Computed values

According to DFT-HSE06, LaYIn2O6 (space group P3m1, no. 156) has a computed band-gap energy of 2.78 eV.
At the MACE-MPA-0 (machine-learned potential) level, fcc Co shows a mean atomic volume of 10.9 Å³/atom. As measured, it has a volume of 11.17 Å³/atom (diffraction).